First-principles data

| Formula | Space group | Theory | Remark | Result | experimental value |
|---|---|---|---|---|---|
| Sn2Si2CGe3 | Cmm2 | vdW-DF-C09 | doubtful: it includes the strain energy of another functional's geometry | ΔEf 0.33 eV atom⁻¹ | - |
| D019 V3Sn | - | vdW-DF3-opt2 | - | V/N 15.2 Å³/atom | volume 15.99 Å³/atom (diffraction) |